ZnBeTe2 (I-42d)
functional: r²SCAN+rVV10
theoretical direct band gap: 2.40 eV

olivine-type Cd2GeO4 (Pnma, no. 62)
functional: HSE
theoretical direct band gap: 2.84 eV
theoretical band gap including spin-orbit coupling: 2.83 eV
expt.: band gap = 3.15 eV (indirect)

Ba3SrSn2O6 (P-3m1, no. 164)
functional: HSE
theoretical direct band gap: 3.07 eV

Ca3(BO3)As (P63/mmc, no. 194)
functional: r²SCAN+rVV10
theoretical direct band gap: 2.85 eV

Ba2P7Br (P21/m)
functional: HSE
theoretical direct band gap: 2.65 eV

LiH2AsO4 (Pna21)
functional: HSE
theoretical direct band gap: 6.30 eV

orthorhombic ZnSiN2 (Pna21)
functional: HSE
theoretical direct band gap: 5.17 eV

CaV2O5 (Pmmn)
functional: r²SCANh
theoretical direct band gap: 2.54 eV
ρ: 3.71 g/cm^3
E_hull (compound itself excluded from the hull): -26 meV per atom

Zn(OH)2 (P212121, no. 19)
functional: HSE
theoretical direct band gap: 4.93 eV

CaSiAs2 (I-42d)
functional: HSE
theoretical direct band gap: 2.08 eV

CuCd2AlTe4 (I-42m)
functional: HSE
theoretical direct band gap: 1.84 eV

ordered Mg0.25Zn0.75Se (I-42m, no. 121)
functional: HSE
theoretical direct band gap: 2.62 eV
theoretical band gap including spin-orbit coupling: 2.48 eV
ρ: 4.65 g/cm^3
E_hull (compound itself excluded from the hull): 10 meV per atom

Y4NiMn3O12 (P-1, no. 2)
functional: r²SCANh
theoretical direct band gap: 1.42 eV
ρ: 5.84 g/cm^3
E_hull (compound itself excluded from the hull): 10 meV per atom

Mg6TiO8 (Fm-3m, no. 225)
functional: HSE
theoretical direct band gap: 5.59 eV
ρ: 3.57 g/cm^3
E_hull (compound itself excluded from the hull): 29 meV per atom

Zn4BeS5 (I-4, no. 82)
functional: r²SCAN
theoretical direct band gap: 3.24 eV

β-NaFeO2-type MgSiN2
functional: HSE
theoretical direct band gap: 6.02 eV
expt.: MgSiN2 (Pna21): smallest direct gap = 6.35 eV (film, optical transmittance)

α-AgGaO2 (R-3m, no. 166)
functional: HSE
theoretical direct band gap: 3.42 eV
expt.: AgGaO2 (β, cristobalite structure, Pna21): band gap = 2.18 eV

Ca2RuH4 (Cmcm, no. 63)
functional: HSE
theoretical direct band gap: 1.36 eV

NbV3O8 (P2/m)
functional: HSE
theoretical direct band gap: 1.93 eV
ρ: 4.96 g/cm^3
E_hull (compound itself excluded from the hull): 28 meV per atom

Na2ZrTeO6 (R-3, no. 148)
functional: r²SCAN
theoretical direct band gap: 3.63 eV

beta-Si3N4
functional: HSE
theoretical direct band gap: 6.03 eV
ρ: 3.21 g/cm^3
E_hull (compound itself excluded from the hull): -511 meV per atom
expt.: density = 3.19 g/cm³ (β, hexagonal, theoretical density); Si3N4 (Fd-3m): band gap = 4.85 eV (powder, soft X-ray emission and absorption)

LiCaAs (Pnma, no. 62)
functional: HSE
theoretical direct band gap: 1.86 eV

K2LiSb (Cmcm, no. 63)
functional: HSE
theoretical direct band gap: 1.62 eV

Gd3(BO3)S3 (P-1, no. 2)
functional: HSE
theoretical direct band gap: 2.43 eV